{"compound": "cubic In4AsP3", "space_group": "Pm-3m, #221", "system": "+1% axial strain in the [110] direction", "method": "r2SCAN meta-GGA", "remark": "without LO-TO splitting", "highest zone-center phonon [cm-1]": 247}
{"compound": "trigonal K6OPo2", "space_group": "P-3m1, #164", "method": "DD-r²SCANH", "calculated band gap [eV]": 2.93}
{"compound": "K2MgGeO4", "space_group": "I-4", "method": "DFT (PBEsol)", "static dielectric constant": 8.9}
{"compound": "tetragonal MgZnO2", "space_group": "I41/amd, #141", "method": "HSE06 hybrid DFT", "remark": "without LO-TO splitting", "highest zone-center phonon [cm-1]": 514}
{"compound": "rhombohedral GeSi13", "space_group": "R3m, #160", "method": "DFT (PBEsol)", "formation energy [eV/atom]": 0.00}
{"compound": "LaAuOS", "space_group": "Cmme", "method": "TPSS", "remark": "doubtful", "electron effective mass [m_e]": 0.31}
{"compound": "tetragonal NiAl4Sn", "space_group": "P4/mmm, #123", "method": "PET-OMat-S (machine-learned potential)", "elastic constant C44 [GPa]": 11.32, "Poisson's ratio (Hill average)": 0.342, "longitudinal speed of sound in a polycrystal [km/s]": 4.997, "transverse speed of sound in a polycrystal [km/s]": 2.447, "elastic Debye temperature [K]": 306.9}
{"compound": "tetragonal V3B2", "space_group": "P4/mbm, #127", "method": "r²SCAN+D3(BJ)+SOC", "volume [Å³/atom]": 9.6, "observed": "volume = 10.02 Å³/atom (diffraction)"}
{"compound": "RuIr5", "space_group": "Cmmm", "system": "+3% biaxial strain in the (001) plane", "method": "HSE06 hybrid DFT", "lowest optical phonon at the zone centre (negative if imaginary) [cm⁻¹]": 94.36}
{"compound": "cubic Ba2ZrSnO6", "space_group": "Fm-3m, #225", "system": "at 4.5 GPa", "method": "r²SCAN+rVV10", "volume [Å³/atom]": 14.0}
{"compound": "CsH2I", "space_group": "Pmmn", "method": "r²SCAN+D3(BJ)", "lowest optical phonon at the zone centre (negative if imaginary) [cm⁻¹]": -188.6}
{"compound": "trigonal Pb5SnS5Se", "space_group": "P3m1, #156", "system": "biaxial ε∥ = +2.4%, (0001) plane", "method": "r2SCAN meta-GGA", "strain normal to the (0001) plane [%]": -2.496}
{"compound": "rhombohedral InScO2", "space_group": "R-3m, #166", "method": "MACE-MPA-0 (machine-learned potential)", "volume [Å³/atom]": 15.9}
{"compound": "trigonal B3P2Sb", "space_group": "P3m1, #156", "system": "biaxial ε∥ = +1.5%, (0001) plane", "method": "r2SCAN meta-GGA", "volume [Å³/atom]": 14.1}
{"compound": "trigonal La2SeSHF", "space_group": "P3m1, #156", "system": "superlattice, 1/1 stacking", "method": "DFT-LDA", "hole mass (harmonic mean over directions) [m_e]": 1.168}
{"compound": "monoclinic Zn4SeS2Te", "space_group": "Cm, #8", "system": "+3.6% axial strain in the [100] direction", "method": "r2SCAN meta-GGA", "lowest optical phonon at the zone centre (negative if imaginary) [cm⁻¹]": 54.21}
{"compound": "orthorhombic HgZn5Se6", "space_group": "C222, #21", "method": "DFT (PBEsol)", "volume [Å³/atom]": 23.3}
{"compound": "triclinic NaAgHgGeSSe3", "space_group": "P1, #1", "method": "DFT (PBEsol)", "formation energy [eV/atom]": -0.38}
{"compound": "tetragonal CaAlAs", "space_group": "I4/mmm, #139", "method": "HSE06 hybrid DFT", "remark": "doubtful: the cell is unstable against strain in DFT", "elastic constant C11 [GPa]": 54.84, "elastic constant C12 [GPa]": 82.09, "elastic constant C13 [GPa]": 24.52, "elastic constant C33 [GPa]": 90.32, "elastic constant C44 [GPa]": 32.03}
{"compound": "Zn3CdP8", "space_group": "P1", "method": "r2SCAN meta-GGA", "electron effective mass [m_e]": 0.53}
{"compound": "orthorhombic Rh2Ni2Mg3In", "space_group": "Fmmm, #69", "system": "biaxial ε∥ = -1.5%, (100) plane", "method": "PET-MAD-S 1.6 (machine-learned potential)", "remark": "without LO-TO splitting", "highest zone-center phonon [cm-1]": 349}
{"compound": "tetragonal Bi2OS2", "space_group": "P4/nmm, #129", "system": "under +2.25% shear between [001] and [100]", "method": "HSE12+SOC", "calculated smallest direct gap [eV]": 0.704, "observed": "unstrained Bi2OS2 (tetragonal layered, CeOBiS2 type, P4/nmm): band gap = 0.99 eV (powder, diffuse reflectance)"}
{"compound": "tetragonal InP (indium monophosphide)", "space_group": "P42/mnm, #136", "method": "DFT (PBEsol)", "remark": "without LO-TO splitting", "highest zone-center phonon [cm-1]": 341, "observed": "InP (zinc blende, F-43m): highest zone-centre phonon = 305 cm⁻¹ (single crystal, 300 K, Raman scattering)"}
{"compound": "CuAlSiSe4", "space_group": "I-4", "method": "DFT (PBEsol)", "lowest optical phonon at the zone centre (negative if imaginary) [cm⁻¹]": 74.98, "mean electronic relative permittivity": 8.402, "long-wavelength refractive index (mean over directions)": 2.899}
{"compound": "Pb2CdSnTe4", "space_group": "P4mm", "system": "-2.4% biaxial strain in the (110) plane, other dimensions held", "method": "DFT (PBEsol)", "calculated band gap [eV]": 0.00}
{"compound": "orthorhombic Mg4STe3", "space_group": "Amm2, #38", "method": "DFT (PBEsol)", "electron effective mass [m_e]": 0.23}
{"compound": "orthorhombic YAlO3 (yttrium monoaluminate)", "space_group": "Pnma, #62", "system": "+2.4% [100] uniaxial strain, lateral dimensions fixed", "method": "r²SCAN+D3(BJ)", "remark": "without LO-TO splitting", "highest zone-center phonon [cm-1]": 720}
{"compound": "B2 NiMn", "space_group": "Pm-3m, #221", "system": "+3% axial strain in the [111] direction", "method": "MEAM (force field)", "volume [Å³/atom]": 11.9, "observed": "unstrained NiMn (Pm-3m): volume = 13.23 Å³/atom (diffraction)"}
{"compound": "tetragonal RbCsMgCl4", "space_group": "I4mm, #107", "method": "optB88-vdW", "volume [Å³/atom]": 30.6}
{"compound": "trigonal Cr2MoVN4", "space_group": "P3m1, #156", "system": "biaxial ε∥ = +2.4%, (0001) plane", "method": "r2SCAN meta-GGA", "volume [Å³/atom]": 9.0}
{"compound": "tetragonal BaMg2AgIn", "space_group": "I4mm, #107", "method": "SOGGA", "calculated band gap [eV]": 0.00}
{"compound": "tetragonal CuGaAl", "space_group": "I4mm, #107", "method": "DFT-LDA", "remark": "doubtful: it includes the strain energy of another functional's geometry", "energy relative to the F-43m structure [meV/atom]": 129.1}